Computed values

DFT-HSE06 gives the lanthanum rhodium phosphide LaRhP (P6$_{3}$/mmc) (remark: doubtful: the average over energy may be far from the value at the Fermi level itself, and can even change the other way) an average DOS within approximately ±0.2 eV of the Fermi level of 0.560 states/eV per atom.
LDA+SOC gives GaAlAs2 (R-3m) an average DOS within approximately ±0.2 eV of the Fermi level of 0.484 states/eV per atom and an average Fermi velocity of 7.415 10⁵ m/s.
rev-vdW-DF2 predicts that RhCu2Al (P4/mmm) has an average DOS within approximately ±0.2 eV of the Fermi level of 0.240 states/eV per atom and an average Fermi velocity of 6.402 10⁵ m/s.
MS1 gives intermetallic SrMg$_{2}$Cu$_{2}$ (I4/mmm) an average DOS within approximately ±0.2 eV of the Fermi level of 0.523 states/eV per atom.
DFT (LDA) gives intermetallic LaPdPb (P6$_{3}$mc) an average DOS within approximately ±0.2 eV of the Fermi level of 0.603 states/eV per atom.
r²SCAN+rVV10 predicts that the cobalt chromium selenide Co$_{2}$CrSe$_{4}$ (P-42m) (remark: doubtful) has an average DOS within approximately ±0.2 eV of the Fermi level of 0.531 states/eV per atom, a DOS spin polarization near E$_{F}$ of -33.18 % and a largest atomic spin magnetic moment of 1.985 μB.
DFT-PBEsol gives intermetallic W$_{2}$Al (I4/mmm) (at the lattice parameters of V$_{2}$Al) an average DOS within approximately ±0.2 eV of the Fermi level of 0.824 states/eV per atom and an average Fermi velocity of 3.386 10⁵ m/s.
DFT-PBEsol predicts that LaSn2 (P-3m1) has an average DOS within approximately ±0.2 eV of the Fermi level of 0.707 states/eV per atom, an average Fermi velocity of 5.265 10⁵ m/s, a ħω_p (directional average) of 4.917 eV, an intraband plasma frequency ω$_{p}$ (E ∥ ab) of 5.296 eV, an intraband plasma energy for polarisation parallel to the c axis of 4.054 eV and a mean ρ$_{0}$ × λ over crystal directions of 13.42 10⁻¹⁶ Ω m².
r²SCAN+rVV10 gives the zirconium selenide Zr$_{3}$Se$_{2}$ (I4/mmm) an average DOS within approximately ±0.2 eV of the Fermi level of 0.317 states/eV per atom.
DFT-HSE06 gives the magnesium cobalt germanide MgCoGe (P4/nmm) an average DOS within approximately ±0.2 eV of the Fermi level of 0.300 states/eV per atom.
DFT (LDA) gives intermetallic Ir$_{2}$Pt (Immm) an average DOS within approximately ±0.2 eV of the Fermi level of 1.188 states/eV per atom and an average Fermi velocity of 4.807 10⁵ m/s.
optB88-vdW predicts that ordered Ta$_{0.5}$Nb$_{0.5}$Pd (P4/mmm) has an average DOS within approximately ±0.2 eV of the Fermi level of 0.824 states/eV per atom.
DFT-r2SCAN gives intermetallic TaIrPdNi (I-4m2) an average DOS within approximately ±0.2 eV of the Fermi level of 0.638 states/eV per atom and an average Fermi velocity of 3.421 10⁵ m/s.
DFT-HSE06 gives intermetallic MgSc$_{2}$Pt$_{2}$ (Immm) an average DOS within approximately ±0.2 eV of the Fermi level of 0.588 states/eV per atom.
DFT-HSE06 gives the strontium rhodium iridium germanide SrRhIrGe$_{2}$ (I-4m2) an average DOS within approximately ±0.2 eV of the Fermi level of 0.206 states/eV per atom.
r²SCAN+rVV10 gives Li$_{2}$Al$_{2}$SeTe$_{3}$ (P3m1) an average DOS within approximately ±0.2 eV of the Fermi level of 0.877 states/eV per atom.
DFT (LDA) gives the titanium nitride Ti$_{6}$N (P-31m) (under biaxial strain of +0.5% in the (0001) plane) an average DOS within approximately ±0.2 eV of the Fermi level of 0.938 states/eV per atom.
TPSS predicts that SnGeN2 (I-42d) (on the lattice of ZnGeN2) has an average DOS within approximately ±0.2 eV of the Fermi level of 0.261 states/eV per atom.
rev-vdW-DF2 gives B2 FeSi (under biaxial strain of +1% in the (111) plane) an average DOS within approximately ±0.2 eV of the Fermi level of 0.357 states/eV per atom, an average Fermi velocity of 1.646 10⁵ m/s, an elastic strain energy of 2.021 meV/atom and an average in-plane stress (σ$_{xx}$ + σ$_{yy}$)/2 (tensile > 0) of 3.173 GPa.
DFT-r2SCAN predicts that intermetallic AuIn$_{2}$ (Fm-3m) (+1.5% strain along [110], no Poisson relaxation) has an average DOS within approximately ±0.2 eV of the Fermi level of 0.337 states/eV per atom, an average Fermi velocity of 12.02 10⁵ m/s, an elastic strain energy of 1.048 meV/atom and an applied uniaxial stress (σ > 0 for tension) of 1.155 GPa.
DFT-r2SCAN predicts that intermetallic Hf$_{2}$Rh (P-3m1) has an average DOS within approximately ±0.2 eV of the Fermi level of 1.399 states/eV per atom.
DFT-r2SCAN gives the titanium niobium selenide TiNbSe$_{4}$ (P-3m1) an average DOS within approximately ±0.2 eV of the Fermi level of 0.462 states/eV per atom.
DFT (LDA) gives intermetallic Au$_{3}$Cu (I4/mmm) (under biaxial strain of -2.4% in the (100) plane) an average DOS within approximately ±0.2 eV of the Fermi level of 0.295 states/eV per atom and an average Fermi velocity of 10.78 10⁵ m/s.
DFT-HSE06 predicts that L10 FePt has an average DOS within approximately ±0.2 eV of the Fermi level of 0.414 states/eV per atom, a DOS spin polarization near E$_{F}$ of -48.00 % and a largest atomic spin magnetic moment of 3.494 μB. In experiments on FePt (P4/mmm), the ordered moment is 2.8 μB (for Fe, by neutron diffraction, on a bulk sample).
HSE03+SOC gives Zr₃SSeTe₄ (P3m1) (-1% biaxial strain in the (0001) plane) an average DOS within approximately ±0.2 eV of the Fermi level of 0.166 states/eV per atom.
DFT-r2SCAN predicts that SnPb3Ge4 (P3m1) has an average DOS within approximately ±0.2 eV of the Fermi level of 0.229 states/eV per atom.
DFT-PBEsol predicts that intermetallic TaCu$_{3}$ (Fm-3m) has an average DOS within approximately ±0.2 eV of the Fermi level of 0.358 states/eV per atom, an average Fermi velocity of 4.591 10⁵ m/s, a Hill shear modulus of 51.94 GPa, an E$_{Hill}$ of 143.1 GPa and a Hill-averaged Poisson ratio of 0.378.
DFT-r2SCAN predicts that intermetallic BaSrZnGa (R3m) has an average DOS within approximately ±0.2 eV of the Fermi level of 0.979 states/eV per atom, an average Fermi velocity of 2.489 10⁵ m/s, a ħω_p (directional average) of 2.642 eV, an intraband plasma frequency ω$_{p}$ (E ∥ ab) of 3.099 eV, an intraband plasma energy for polarisation parallel to the c axis of 1.317 eV and a mean ρ$_{0}$ × λ over crystal directions of 24.15 10⁻¹⁶ Ω m².
BEEF-vdW predicts that AlGa$_{3}$N$_{3}$As (Cm) (at the lattice parameters of AlGa$_{3}$N$_{3}$P) has an average DOS within approximately ±0.2 eV of the Fermi level of 0.073 states/eV per atom.
DFT (LDA) predicts that intermetallic Ru$_{2}$Pt$_{3}$ (R-3m) (under biaxial strain of +0.8% in the (0001) plane) has an average DOS within approximately ±0.2 eV of the Fermi level of 1.089 states/eV per atom.
DFT-r2SCAN gives intermetallic Au$_{2}$NiIn (I-4m2) an average DOS within approximately ±0.2 eV of the Fermi level of 0.449 states/eV per atom, an average Fermi velocity of 7.051 10⁵ m/s, a ħω_p (directional average) of 6.408 eV, an intraband plasma frequency ω$_{p}$ (E ∥ ab) of 5.693 eV, an intraband plasma energy for polarisation parallel to the c axis of 7.639 eV and a mean ρ$_{0}$ × λ over crystal directions of 9.930 10⁻¹⁶ Ω m².
HISS gives MoCuAl (P4/nmm) an average DOS within approximately ±0.2 eV of the Fermi level of 0.299 states/eV per atom.